At the hybrid DFT (HSE06) level, Y2Te5O13 in P-1 shows a volume per atom of 15.9 A^3/atom. According to r2SCAN+rVV10, Mg3In in R-3m has a mass density of 3.54 g/cc, a formation energy with respect to competing phases of -11 meV per atom, a cohesion energy of 2.14 eV per atom and a total density of states (TDOS) at EF of 0.40 per eV per atom. At the DFT (r2SCAN) level, GdCoAl5 in P4/mmm shows a ΔEf of -0.44 eV per atom. According to DFT (r2SCAN), Ti5CO2N2 in R-3m has a volume per atom of 9.8 A^3/atom. According to r2SCAN+U, CuAs2O6 in C2/m has an energy of the lowest non-ferromagnetic order relative to the ferromagnetic state of -8.6 meV per magnetic atom. At the r2SCAN+rVV10 level, CuMnInSe3 in C222_1 shows an elastic shear modulus of 19 GPa and an elastic modulus (E) of 52 GPa. According to DFT (r2SCAN), Ca23AgHf4O32 in P2/m has a mass density of 4.34 g/cc, a formation energy with respect to competing phases of 27 meV per atom and a cohesion energy of 6.02 eV per atom. At the DFT (r2SCAN) level, Nb15PbB16 in Cmm2 shows a mass density of 7.93 g/cc, a formation energy with respect to competing phases of 165 meV per atom, a cohesion energy of 6.86 eV per atom and a total density of states (TDOS) at EF of 0.20 per eV per atom. According to hybrid DFT (HSE06), Ba15PbZr4Ti12O48 in Cm (NM calculation) has a calculated bandgap energy of 4.14 eV. According to r2SCAN+rVV10, BaCuScS3 in Cmcm has a ΔEf of -1.92 eV per atom. According to DFT (r2SCAN), LaPdP in P6_3/mmc has a mass density of 7.23 g/cc, a formation energy with respect to competing phases of -81 meV per atom, a cohesion energy of 5.25 eV per atom and a total density of states (TDOS) at EF of 0.16 per eV per atom. At the DFT (r2SCAN) level, SrNi2Al9 in P6/mmm shows a transport spin polarization (negative if minority spins dominate) of 0.00 %, a lowest Drude plasma frequency in any crystal direction of 3.92 eV, a largest plasma energy ħω_p along any direction of 4.77 eV, a ρ × λ of 19.0 10⁻¹⁶ Ω m², a ρλ along the best axis of 15.7 10⁻¹⁶ Ω m² and a (ρλ)_max (worst axis) of 21.2 10⁻¹⁶ Ω m². According to r2SCAN+rVV10, a Ba3Au4Sb4(100) slab in C2/m has a surface energy per unit area of 0.67 J m-2. According to DD-r2SCANH with spin-orbit coupling, AgCd2GaS4 in I-42m has a calculated bandgap energy of 2.53 eV. Experiment gives AgCd2GaS4 (Pmn21) a band gap of 2.28 eV (single crystal, 297 K, optical absorption edge). According to r2SCAN+U, Ba15Cu8CoO24 in P1 has a net magnetization of 0.00 Bohr magnetons per atom. At the DFT (r2SCAN) level, the (112) surface of SrMg8Al4 in I4/mmm shows a surface energy per unit area of 0.79 J m-2. At the r2SCAN+rVV10 level, Pb3Bi2Po2S4 in R-3m shows a B0 of 42 GPa. At the optB86b-vdW level, Y4PtSe3 in I4/mmm shows a mass density of 6.87 g/cc, a formation energy with respect to competing phases of 38 meV per atom and a total density of states (TDOS) at EF of 0.96 per eV per atom. According to hybrid DFT (HSE06), RbBaTaS4 in Pnma has a calculated bandgap energy of 3.43 eV. At the DFT (r2SCAN) level, Sr3Sn in Pm-3m shows a ΔEf of -0.45 eV per atom. At the r2SCAN+U level, SnVO4 in Cmmm shows a mass density of 5.91 g/cc and a formation energy with respect to competing phases of 27 meV per atom. According to DFT (r2SCAN), LiIrZn2 in Fm-3m has a volume per atom of 13.3 A^3/atom. At the DFT (r2SCAN) level, Pd9Si2 in Pnma shows a H adsorption energy (r2SCAN) of -0.55 eV, a S adsorption energy (r2SCAN) of -1.997 eV and a difference in adsorption energies (H minus S) at the r²SCAN level of 1.45 eV. At the r2SCAN+rVV10 level, LiSrAlF6 in P-31c shows a ΔEf of -3.90 eV per atom.